First-principles data

* HfO$_{6}$Pb$_{2}$Ti (P4/mmm, No. 123): DFT-PBEsol energy of formation -2.4 eV/atom
* Si2N2O (Cmc21), -1.5% biaxial strain in the (010) plane: DFT-HSE06 theoretical band gap 6.7 eV
* S$_{2}$V (P$\bar{3}$m1, No. 164): PBE+D3(BJ) (remark: without LO-TO splitting) top optical phonon 450 cm-1; vs experiment: highest zone-centre phonon = 390 cm⁻¹ (powder, 5 K, far-infrared absorption in a CsI pellet)
* HgPb$_{4}$SnTe$_{6}$ (P$\bar{3}$m1, No. 164): DFT-PBE (remark: without LO-TO splitting) top optical phonon 121 cm-1